Computed values

rock-salt CaSe (Fm-3m) | GW (G0W0@PBE) | computed band gap: 3.8 eV; vs measured: band gap = 3.85 eV (NaCl type, single crystal, 2 K, indirect, X conduction band to Γ valence band)
TaAsBr (P-3m1) | PBE (remark: doubtful: it includes the strain energy of another functional's geometry) | energy of formation: -0.4 eV/atom
ordered Sn0.2Ge0.1Si0.7 (Cm, no. 8), (010) in-plane biaxial strain of -2% | PET-OMat-S (machine-learned potential) | volume: 23 Å³/atom
Tl4GaAlSb6 (Pm, no. 6) | r2SCAN | mean distance from the Tl site to its 4 nearest neighbours: 2.875 Å
TiRuCN (R3m, no. 160) | r2SCAN | energy of formation: -0.6 eV/atom
TaHfW2N4 (Pmm2, no. 25), Pmm2 ordered phase, 67% dissimilar pairs | PBEsol | density of states within about 0.4 eV of the Fermi level: 0.247 states/eV per atom | energy relative to the Pmm2 order with 44% unlike pairs: -21.83 meV/atom
Ti2CSn MAX phase (P63/mmc), +0.75% shear strain between [11-20] and [1-100] | PBE (remark: doubtful: the k-mesh, or the interpolation on it, may be too coarse) | density of states within about 0.2 eV of the Fermi level: 0.485 states/eV per atom
CoAgCu4 (Cm, no. 8) | PBEsol | density of states within about 0.2 eV of the Fermi level: 0.891 states/eV per atom | spin polarisation near the Fermi level: -65.61 % | largest spin moment on one atom: 1.463 μB
Pb3HgNbP4 (P-43m, no. 215), pressure: 8 GPa | rev-vdW-DF2 | density of states within about 0.2 eV of the Fermi level: 0.400 states/eV per atom
LiFeSnO4 (Imma, no. 74) | r2SCAN | largest spin moment on one atom: 4.150 μB
TiNbVN3 (Imm2, no. 44), uniaxial [100] strain of +1.5% | PBE | density of states within about 0.2 eV of the Fermi level: 0.578 states/eV per atom | spin polarisation near the Fermi level: 17.87 % | largest spin moment on one atom: 0.788 μB | energy relative to the unstrained cell: 2.471 meV/atom | uniaxial stress, positive in tension: 5.176 GPa
HfZr2Nb2N5 (I4mm, no. 107), pressure: 20 GPa | LDA | density of states within about 0.2 eV of the Fermi level: 0.318 states/eV per atom
Ba2MnTaO6 (P4/mmm) | PBE | density of states within about 0.2 eV of the Fermi level: 0.074 states/eV per atom | spin polarisation near the Fermi level: 97.83 % | largest spin moment on one atom: 3.659 μB
Pb4SSeTe2 (Pmm2, no. 25), (010) in-plane biaxial strain of +0.8% | r2SCAN | computed band gap: 0.7 eV
sulfur (P3121, no. 152) | PBE | elastic constant C33: 90.90 GPa | elastic constant C44: 0.71 GPa | Poisson's ratio (Hill average): 0.253; vs measured: S (amorphous, glassy): Poisson's ratio = 0.379 (273 K)
ScBiMn2O6 (R3) | PBEsol | net moment: 0.2 μB/atom
K2Co2F7 (C2) | PBE+U | energy of formation: -2.6 eV/atom
VReS3Se (P3m1, no. 156), using the MoReS3Se cell parameters | optB88-vdW | density of states within about 0.2 eV of the Fermi level: 0.712 states/eV per atom | spin polarisation near the Fermi level: -5.01 % | largest spin moment on one atom: 0.594 μB
InGaSeTe (R3m) | r2SCAN+D3(BJ) (remark: doubtful: the gap is so narrow that the bands may be crossed or inverted) | computed band gap: 0.1 eV
Ga4TeSe3 (P3m1), +1.6% biaxial strain in the (0001) plane | PBE+D3(BJ) | volume: 26 Å³/atom
SrCu2B2O6 (I4/mcm, no. 140), (100) in-plane biaxial strain of +2% | PBE (remark: not the ground state) | lattice constant c: 7.015 Å | density: 3.758 g/cm³ | mean distance to the nearest neighbour: 1.602 Å | shortest distance from Cu to its first shell of neighbours: 1.933 Å | longest distance from Cu to its first shell of neighbours: 1.996 Å; vs measured: unstrained SrCu2B2O6 (tetragonal, I-42m): density = 4.1 g/cm³; unstrained SrCu2B2O6 (I4/mcm): a = 9.001, c = 6.655 Å (diffraction)
K4MgFe3F12 (Cmmm, no. 65) | r2SCAN | net moment: 0.6 μB/atom
YTiO3 (Pm-3m) | r2SCAN | energy of formation: -3.3 eV/atom
Y2CO (R-3m, no. 166) | PBEsol | lowest optical phonon at the zone centre (negative if imaginary): 129.6 cm⁻¹